formula, space group, system, functional, remark, result, observed
tetragonal Cu₂BeCl₄, "I4̄2m, No. 121", -, PET-OMAD-S (machine-learned potential), -, energy of formation -0.87 eV/atom, -
In2AlSb3, Pmmn, "neutral In vacancy (site 2 of 2), 24-atom cell", r2SCAN meta-GGA, -, density of states within about 0.4 eV of the Fermi level 0.370 states/eV per atom, -
orthorhombic vanadium diselenide, "Cmce, No. 64", "2D sheet, 1-layer", HSE06+D3(BJ), -, electron affinity 5.38 eV, -
hexagonal ZnCdMgSe₃(101̄0), "P6₃mc, No. 186", 10.8-Å-thick slab, DFT (PBEsol), -, ionization energy 5.71 eV, -
rhombohedral Tl₂Pd₃S₂, "R3̄m, No. 166", -, HSE12s, -, density of states within about 0.4 eV of the Fermi level 0.386 states/eV per atom, -
rhombohedral CuPt₃(112̄0), "R3̄m, No. 166", 5.4-Å-thick slab, r2SCAN meta-GGA, -, density of states within about 0.2 eV of the Fermi level 1.474 states/eV per atom, -
orthorhombic BiAu₈In₄Sb₃, "Fmm2, No. 42", -, PET-OMat-S (machine-learned potential), -, transverse speed of sound in a polycrystal 1.107 km/s; elastic Debye temperature 129.1 K, -
MgNi2Al, P4/mmm, "(110) surface, 8.1 Å film", mBEEF, -, work function 4.45 eV, -
orthorhombic AlGaSc₆, "Amm2, No. 38", -, DFT (PBEsol), -, volume 20.6 Å³/atom, -
orthorhombic Zn₃CdO₄, "Pmn2₁, No. 31", "Cu incorporated on the Cd sublattice, on 1 of 4 sublattice sites", r2SCAN meta-GGA, -, calculated widest gap near the Fermi level 0.457 eV; calculated gap between filled and empty levels 0.457 eV, "Zn3CdO4 (alloy, P63mc): band gap 2.46 eV (film, near-band-edge luminescence)"
tetragonal Mo₄Ta₃, "I4/mmm, No. 139", -, PET-MAD-S 1.6 (machine-learned potential), -, energy of formation -0.19 eV/atom, -
monoclinic Ba₄SbBr₅(110), "C2/m, No. 12", 19.0-Å-thick slab, HSE12, -, ionization energy 4.34 eV, -
Hf3Co2Li3, P-62m, -, MACE-MPA-0 (machine-learned potential), -, volume 17.0 Å³/atom, -
tetragonal BiNa₃O₄, "I4/mmm, No. 139", -, DFT (PBEsol), doubtful: it relaxed to a cell whose proportions differ from the given one's by over 8%, onset of strong absorption (10 per μm) 1.596 eV; reflectance at 589 nm 21.09 %; refractive index at 589 nm 2.446; extinction coefficient at 589 nm 0.724; refractive index at 193 nm 1.680; extinction coefficient at 193 nm 1.159, -
hexagonal InTi₂N, "P6₃/mmc, No. 194", -, HSE06 hybrid DFT, -, density of states within about 0.2 eV of the Fermi level 0.400 states/eV per atom, -
rhombohedral Ni₃Ba(112̄0), "R3̄m, No. 166", 8.1-Å-thick slab, HSE06 hybrid DFT, "doubtful: the cells may be in different spin or electronic states, so their differences needn't come from the stated change", density of states within about 0.2 eV of the Fermi level 0.599 states/eV per atom, -
α-thorium tetrachloride, -, -, HSE06 hybrid DFT, -, volume 27.7 Å³/atom, ThCl4 (I41/amd): volume 26.88 Å³/atom (diffraction)
monoclinic WSi₇C₈, "Pm, No. 6", -, r2SCAN+SOC, -, density of states within about 0.4 eV of the Fermi level 0.131 states/eV per atom, -
orthorhombic GaPd₃Sr₂Ge₄, "C222, No. 21", -, r2SCAN meta-GGA, -, density of states within about 0.4 eV of the Fermi level 0.397 states/eV per atom, -
rutile-type calcium chloride(101), -, 6.9-Å-thick slab, DFT (PBEsol), -, electron affinity 2.26 eV, -
Sn2Si3C2Ge3, I-4m2, "(100) surface, 7.5 Å film", DFT (PBEsol), -, density of states within about 0.2 eV of the Fermi level 0.302 states/eV per atom, -
monoclinic NbCaSi₂O₇, "C2, No. 5", "neutral F in an interstitial position, 33-atom host supercell", r2SCAN+D3(BJ)-ATM, -, density of states within about 0.4 eV of the Fermi level 0.480 states/eV per atom, -
In5Al2Sb7, P1, "neutral In vacancy (site 3 of 3), 42-atom cell", r2SCAN meta-GGA, -, calculated widest gap near the Fermi level 0.578 eV; calculated gap between filled and empty levels 0.000 eV, -
rhombohedral Al₄Rh₃, "R3̄m, No. 166", -, optB86b-vdW, -, density of states within about 0.2 eV of the Fermi level 0.474 states/eV per atom, -
LiNbO3-type lithium tantalate, -, "Sb incorporated on the Li sublattice, on 1 of 14 sublattice sites", DFT-LDA, -, calculated widest gap near the Fermi level 2.273 eV; calculated gap between filled and empty levels 0.000 eV, "undoped LiTaO3 (R3c): band gap 4.8 eV (powder, UV-vis diffuse reflectance)"
monoclinic AuLiP₂(010), "C2/m, No. 12", 11.3-Å-thick slab, PET-OMat-S (machine-learned potential), -, surface energy 0.65 J/m2, -
orthorhombic GaRh₅S₈, "F222, No. 22", "neutral H in an interstitial position, supercell size: 28 atoms, reference: pure elements", SCAN+rVV10, doubtful: it includes the strain energy of another functional's geometry, defect formation energy -0.41 eV, -
tetragonal AuPd₂Sc₅, "I4/mcm, No. 140", -, DFT (PBEsol), -, density of states within about 0.4 eV of the Fermi level 1.154 states/eV per atom, -
Hf4AlP, P4/mcc, "(101) surface, 8.2 Å film", r2SCAN meta-GGA, -, density of states within about 0.2 eV of the Fermi level 0.724 states/eV per atom, -
tetragonal ReOCl₄, "I4, No. 79", "neutral O monovacancy, 30-atom host supercell", r2SCAN+rVV10, -, mean outward shift of the defect site's first shell of neighbours 0.795 Å; largest shift of a host atom 0.795 Å, -
rhombohedral VTe₂H, "R3m, No. 160", "2D sheet, 1-layer", DFT-LDA, doubtful: it includes the strain energy of another functional's geometry, energy of formation -0.32 eV/atom, -
Pb4SnSe4Te, Cm, -, HSE06 hybrid DFT, -, energy of formation -0.53 eV/atom, -